| crystal | symmetry | case | functional | remark | result | observed |
|---|---|---|---|---|---|---|
| Cd1 In1 O4 Sc1 | Imma, No. 74 | under uniaxial strain of -1.5% in the [100] direction | PBE | - | volume per atom 13.9 Å^3/atom | - |
| Rh1 Ru3 | P-6m2, No. 187 | -0.5% isotropic strain within the (0001) plane | PBE | - | volume per atom 13.7 Å^3/atom | - |
| ScGa2AlO6 | Cm | - | HSE06 | - | computed minimum direct band gap 4.479 eV | - |
| ZnS (zinc sulfide) | P63mc, No. 186 | -0.8% isotropic strain within the (0001) plane | PBEsol | - | strain energy per atom 1.530 meV/atom; mean biaxial stress (tension positive) -1.304 GPa | - |
| As1 B1 Cr1 Fe1 | Pmn21, No. 31 | lattice parameters set to CrFeBP values | PBE | - | nearest-neighbor distance averaged over all atoms 2.111 angstrom; As-site bond length averaged over the 9 nearest neighbours 2.279 angstrom | - |
| Ag1 K1 Te1 | P4/nmm, No. 129 | - | PBEsol | - | compression modulus 26 GPa | - |
| Mo3Fe2CoC | Fd-3m | - | PBE | - | a-axis length 11.03 angstrom | - |
| ordered Sr0.5Ca0.5Mo0.5W0.5O4 | I-4, No. 82 | +3% isotropic strain within the (001) plane | PBE | doubtful | CBM effective mass 3.04 mₑ | - |
| PdNi3 | C2/m | - | revPBE | - | electronic DOS in a window of about ±0.2 eV centered on the Fermi energy 1.670 states/eV per atom; DOS spin polarization near EF -80.29 %; max. atomic spin moment ms 0.746 μB | - |
| Al2 C3 Zr5 | R-3m, No. 166 | - | PBEsol | - | electronic DOS in a window of about ±0.2 eV centered on the Fermi energy 0.300 states/eV per atom | - |
| Hf1 O6 Sr1 Ti2 | R32, No. 155 | external pressure of 1.5 GPa | HSE06 | - | magnetic moment 0.20 μB per atom | - |
| HfZrSe4 | P21/c | - | PET-OMAD-S (machine-learned potential) | - | volume per atom 24.5 Å^3/atom | - |
| 1T-platinum diselenide | P-3m1, No. 164 | - | PBE+D3(BJ) | - | volume per atom 19.8 Å^3/atom | volume 20.18 Å³/atom (diffraction) |
| Ca2Ge (dicalcium germanide) | P63/mmc, No. 194 | external pressure of 4 GPa | PBEsol | - | electronic DOS in a window of about ±0.2 eV centered on the Fermi energy 0.084 states/eV per atom | - |
| Sc2O3 | P-3m1 | - | PBE | - | volume per atom 11.3 Å^3/atom | Sc2O3 (Ia-3): volume 11.92 Å³/atom (diffraction) |
| Cd5S2Se2Te | I-4m2 | - | Stillinger-Weber (force field) | - | volume per atom 27.6 Å^3/atom | - |
| KCuCrN2 | P-4m2 | - | PBEsol | - | max. atomic spin moment ms 2.447 μB | - |
| ordered BaZr0.5Ti0.5O3 | P4/mmm, No. 123 | - | PBE+U | doubtful | directional harmonic mean hole mass ⟨1/mh*⟩⁻¹ 1.212 mₑ | - |
| B11 TiCu | - | - | PET-OMat-S (machine-learned potential) | - | lowest optical phonon frequency at Γ (imaginary shown as negative) 173.3 cm⁻¹ | - |
| Al2 Ga1 Sb3 | P3m1, No. 156 | external pressure of 4 GPa | PBEsol | - | relative volume change -6.272 % | - |
| GaSbO4 (gallium antimonate) | P3121, No. 152 | - | SevenNet-0 (machine-learned potential) | - | lowest optical phonon frequency at Γ (imaginary shown as negative) 31.25 cm⁻¹ | - |
| InB2P3 | P3m1 | at 8 GPa | PBE | - | mass per unit volume 4.431 g/cm^3; nearest-neighbor distance averaged over all atoms 2.028 angstrom; B-site bond length averaged over the 4 nearest neighbours 1.911 angstrom | - |
| PtNi5 | Cmmm | no spin | PBEsol | - | volume per atom 11.3 Å^3/atom | - |
| Zn5S3Se2 | R3m | +1.5% shear strain between [0001] and [1-100] | PBEsol | - | directional harmonic mean hole mass ⟨1/mh*⟩⁻¹ 0.327 mₑ; strain energy per atom 0.383 meV/atom; shear stress τ 0.401 GPa | - |